| formula | space group | case | functional | volume per atom [Å³ per atom] | expt. |
|---|---|---|---|---|---|
| ordered Cd0.75Hg0.25Te | P-43m | -1% isotropic strain within the (001) plane | PET-OMat-S+D3(BJ) (machine-learned potential) | 35 | - |
| wurtzite gallium monoarsenide | - | - | DFT (PBE) | 24 | GaAs (F-43m): volume = 22.59 Å³/atom (diffraction) |
| Co | Fm-3m | - | MEAM (force field) | 11 | volume = 11.13 Å³/atom (291 K, diffraction) |
| TaNb3As2P2 | Cm | - | DFT (PBEsol) | 16 | - |
| TaHf2NbSi4 | Pmmm | - | PET-OMat-S (machine-learned potential) | 17 | - |
| IrAuAg2 | Pmm2 | - | DFT (PBE) | 17 | - |
| ordered Cd0.5Hg0.5I2 | P-4m2 | - | PBE+D3(BJ) | 40 | - |
| Mo2S3Se | P3m1 | +2.4% uniaxial strain along [11-20] | PBE+D3(BJ) | 18 | - |
| SmV6Si6 | Cmcm | - | DFT (PBE) | 15 | - |
| TlGaSeTe | Fmmm | - | DFT (PBEsol) | 28 | - |
| cubic CaTiO3 | Pm-3m | - | DFT (PBE) | 12 | CaTiO3 (Pnma): volume = 11.17 Å³/atom (diffraction) |
| BaAu2 | P6/mmm | - | DFT (PBEsol) | 27 | volume = 27.44 Å³/atom (diffraction) |